At the r2SCAN+rVV10 + SOC level, Ta_W + H adatom pair in a suspended 2H-WSe2 monolayer (remark: the same atoms are lower as another defect; such values missed their lab check) shows a transition level above valence band (0/-1) of 1.54 eV, a transition level below conduction band (0/-1) of -0.13 eV, a transition level relative to the vacuum level (0/-1) of -3.55 eV, a transition level above valence band (-1/-2) of 2.04 eV, a transition level below conduction band (-1/-2) of -0.63 eV and a transition level relative to the vacuum level (-1/-2) of -3.05 eV.

At the ωB97M-V//ωB97X-D3(BJ) level, loss of F⁻ from gaseous WFCl4⁻ to give WCl4 (remark: not checked against measurements) shows a dissociation energy at 0 K of 4.28 eV.

According to r2SCAN meta-GGA, Li2RhAl (space group F-43m) has a lattice constant a of 5.9607 Å. As measured, it has a = 6.011 Å (diffraction).

At the PBEsol ΔSCF on r2SCAN+rVV10 geometries level, a Si atom (in Cl3Si; bonded to 3 Cl, and to Rh of the surface) of reacted SiCl4 (split into Cl3Si (on Rh) and Cl (on Rh)) on adsorbate-free Rh(111) (1.01 nm⁻² coverage) (remark: its lab check passed, but had no case like this; other products may be lower) shows a core-level Si 2p3/2 binding energy (from the Fermi level, calibrated to one measured line) of 101.38 eV.

At the r2SCAN-D4//ωB97X-D3(BJ) level, the reactant-side complex (gas-phase addition, WOCl4 + CH3OH → W(CH3O)(OH)Cl4) (2S+1 = 1) (remark: not checked against measurements) shows an enthalpy at 298 K relative to the separated reactants of -69.4 kJ/mol.

At the r2SCAN meta-GGA level, V_O defect in amorphous In-Zn oxide, In/Zn = 1/1 (structure 5, 162 atoms per cell) (remark: a learned potential made the glass; not checked against measurements) shows a mean energy over all O sites, relative to the most stable form found (charge +2, each only locally relaxed) of 1.32 eV and a standard deviation of the energy over all O sites (charge +2, each only locally relaxed) of 0.51 eV.

According to HSE06 ΔSCF on r2SCAN+rVV10 geometries, a C atom (in C4H10Ga; bonded to 3 H and C; one of 2 alike) of the adsorbed product of the step O-H* + GaEt3 → O-GaEt2* + C2H6 on hydroxylated wurtzite ZnO(0001) with a bridging OH density of 5.6 × 10¹⁴ cm⁻² (0.92 nm⁻² coverage) (remark: not checked against measurements; the slab has an unscreened polarization field; the product may have lower forms) has a core-level C 1s binding-energy shift (relative to C bonded to 3 H and C in gaseous GaEt3) of -2.23 eV.

According to HSE06 on r2SCAN geometries, an O atom (bonded to 4 In; 3.46 Å from the defect) at interstitial H (charge +1; as a hydroxyl; nearest metals Zn at 2.4 Å, In at 2.6 Å, Ga at 2.6 Å, In at 2.8 Å and In at 3.1 Å) in amorphous In-Ga-Zn-O (In:Ga:Zn = 5:1:3) (remark: such values missed their lab check; a learned potential made the glass) has a quadrupole coupling C_Q of ¹⁷O of 2.65 MHz.